Simulation summary

We ran MACE-MPA-0 (machine-learned potential) on rutile TiO₂ (space group P4₂/mnm, No. 136) ((001)-plane biaxial strain: +1.5%) (remark: without LO-TO splitting) and found that its highest Γ-point phonon frequency is 733 1/cm. As measured, unstrained TiO2 (rutile, P42/mnm) has a highest zone-centre phonon of 826 cm⁻¹ (Raman). When MoSSe (space group P3m1, No. 156) ((0001)-plane biaxial strain: -0.75%) is calculated with HSE06@PBE, the calculated minimum vertical band gap is 1.464 eV. We ran PBE on BaPbZr₂O₆ (space group Pmm2, No. 25) (uniaxially strained by -3.6% along [100]) and found that its calculated minimum vertical band gap is 3.737 eV. We ran r2SCAN on HfGeO4 (space group Cmmm) (on the lattice of TiGeO4) (remark: without LO-TO splitting) and found that its highest Γ-point phonon frequency is 950 1/cm. We ran PET-OMat-S (machine-learned potential) on a sheet of In2Ga2SSe3 (+2.4% biaxial strain in its plane) and found that its energy difference ΔE with respect to the unstrained lattice is 8.538 meV/atom and its average in-plane stress (tensile positive) is 1.630 N/m. When Cu₄VO₄ (space group I-4, No. 82) is calculated with PBEsol, the formation enthalpy is -1.06 eV/atom. We ran GW (G₀W₀@PBE) on Sc₂Ge₂Te₅ (space group P-3m1, No. 164) and found that its calculated electronic band gap is 1.13 eV. We ran WC on Cu (space group Fm-3m) (-1.5% biaxial strain in the (110) plane) and found that its calculated electronic band gap is 0.00 eV. Measurements on unstrained Cu (Fm-3m) find a band gap of 0 eV (a metal, no gap). When FePtAs (space group P-62m) is calculated with PBE, the calculated electronic band gap is 0.00 eV. We ran PBEsol on tetragonal TlInTe₂ (space group I4/mcm, No. 140) and found that its volume per atom is 31.2 Å³/atom. In the lab, it shows a volume of 32.38 Å³/atom (diffraction). When LiCuFeF₆ (space group P4₂nm, No. 102) is calculated with r2SCAN, the maximum atom-resolved spin moment is 4.270 Bohr magnetons. We ran r2SCAN on TiNb₇ (space group P2/m, No. 10) (in the unit cell of TiMo₇) and found that its average distance from each atom to its closest neighbor is 2.705 angstrom and its ⟨d⟩ from the Nb site to its 8 NNs is 2.732 angstrom.